Experiment gives HAlO2 (Pmn21) a shear modulus of 145.2 GPa (single crystal, Brillouin scattering), a longitudinal speed of sound of 10.04 km/s (single crystal, 295 K, Brillouin scattering) and a transverse speed of sound of 6.41 km/s (single crystal, 295 K, Brillouin scattering). At the PBE level, HAlO2 in Pmn21, orthorhombic shows a shear modulus (Hill average) of 129.8 GPa, a Young's modulus (Hill average) of 302.5 GPa, a Poisson's ratio (Hill average) of 0.166, a longitudinal speed of sound in a polycrystal of 9.734 km/s and a transverse speed of sound in a polycrystal of 6.162 km/s.
At the MACE-MPA-0 (machine-learned potential) level, NbMoPt2 in Pmm2, orthorhombic shows a shear modulus (Hill average) of 96.57 GPa, a Young's modulus (Hill average) of 256.9 GPa, a Poisson's ratio (Hill average) of 0.330, a longitudinal speed of sound in a polycrystal of 5.005 km/s, a transverse speed of sound in a polycrystal of 2.520 km/s and an elastic Debye temperature of 335.2 K.
According to MACE-MPA-0 (machine-learned potential), MnFeB8 in P2/m, monoclinic has a shear modulus (Hill average) of 193.2 GPa and a Young's modulus (Hill average) of 457.5 GPa.
At the SevenNet-0 (machine-learned potential) level, Sn2Ge3Pb3 in Pm shows a shear modulus (Hill average) of 7.68 GPa and a Young's modulus (Hill average) of 21.56 GPa.
At the PET-MAD-S 1.6 (machine-learned potential) level, MgCdSeTe in P3m1, trigonal shows a shear modulus (Hill average) of 13.21 GPa, a Young's modulus (Hill average) of 35.73 GPa, an elastic constant C11 of 58.21 GPa, an elastic constant C12 of 32.21 GPa, an elastic constant C13 of 27.64 GPa and an elastic constant C33 of 70.64 GPa.
As measured, CdS (P63mc) has a Poisson's ratio of 0.38. As measured, CdS (hexagonal, P63mc) has a shear modulus of 15 GPa (polycrystal, 293 K) and a Young's modulus of 42 GPa (293 K, polycrystal average from single-crystal data). According to PET-OMat-S+D3(BJ) (machine-learned potential), hawleyite (cadmium(II) sulfide) has a shear modulus (Hill average) of 17.19 GPa, a Young's modulus (Hill average) of 46.89 GPa, an elastic constant C11 of 70.35 GPa, an elastic constant C12 of 51.19 GPa, an elastic constant C44 of 25.40 GPa and a Poisson's ratio (Hill average) of 0.364.
According to PET-MAD-S 1.6 (machine-learned potential), ScYAlN3 in P3m1 (on the lattice of ScInAlN3) has a shear modulus (Hill average) of 156.4 GPa, a Young's modulus (Hill average) of 384.7 GPa, an elastic constant C11 of 435.8 GPa, an elastic constant C12 of 152.9 GPa, an elastic constant C13 of 118.4 GPa and an elastic constant C33 of 483.7 GPa.
Experimentally, Hf (P63/mmc) has a Young's modulus of 142.9 GPa (single crystal, Hill average of measured single-crystal constants), a Poisson's ratio of 0.3 (97.0 wt% Hf, 2.8 wt% Zr) and a longitudinal speed of sound of 3671 m/s. Experimentally, Hf (hcp, P63/mmc) has a shear modulus of 56 GPa (polycrystal, 298 K) and a transverse speed of sound of 2000 m/s. At the MACE-MPA-0 (machine-learned potential) level, fcc hafnium metal shows a shear modulus (Hill average) of 30.42 GPa, a Young's modulus (Hill average) of 83.56 GPa, an energy relative to the hcp structure of 71.31 meV/atom, a Poisson's ratio (Hill average) of 0.373, a longitudinal speed of sound in a polycrystal of 3.362 km/s and a transverse speed of sound in a polycrystal of 1.511 km/s.
At the PET-OMAD-S (machine-learned potential) level, ordered Ga0.5In0.5Sb in F-43m, cubic shows a shear modulus (Hill average) of 22.38 GPa, a Young's modulus (Hill average) of 57.30 GPa, a highest zone-centre vibration of the computed cell of 196.6 cm⁻¹, an energy relative to the P-4m2 order of 6.096 meV/atom, a Poisson's ratio (Hill average) of 0.280 and a Vickers hardness (empirical estimate) of 3.379 GPa.
At the MACE-MPA-0 (machine-learned potential) level, TiWCo4 in R-3m, rhombohedral shows a shear modulus (Hill average) of 84.23 GPa, a Young's modulus (Hill average) of 221.2 GPa, an elastic constant C11 of 330.5 GPa, an elastic constant C12 of 157.7 GPa, an elastic constant C13 of 129.8 GPa and an elastic constant C33 of 287.9 GPa.
When ZnGeAs2 (I-42d) is measured, the transverse speed of sound is 2.73 km/s. At the SevenNet-0 (machine-learned potential) level, zinc germanium diarsenide in R3m, rhombohedral shows a shear modulus (Hill average) of 10.16 GPa, a Young's modulus (Hill average) of 28.59 GPa, an energy relative to the I-42d structure of 36.15 meV/atom, a Poisson's ratio (Hill average) of 0.407, a longitudinal speed of sound in a polycrystal of 3.589 km/s and a transverse speed of sound in a polycrystal of 1.421 km/s.
According to PBE, ordered Si0.5Ge0.5 in Imm2, orthorhombic has a shear modulus (Hill average) of 41.07 GPa, a Young's modulus (Hill average) of 102.5 GPa, a Poisson's ratio (Hill average) of 0.247, a Vickers hardness (empirical estimate) of 6.202 GPa, a longitudinal speed of sound in a polycrystal of 5.825 km/s and a transverse speed of sound in a polycrystal of 3.376 km/s.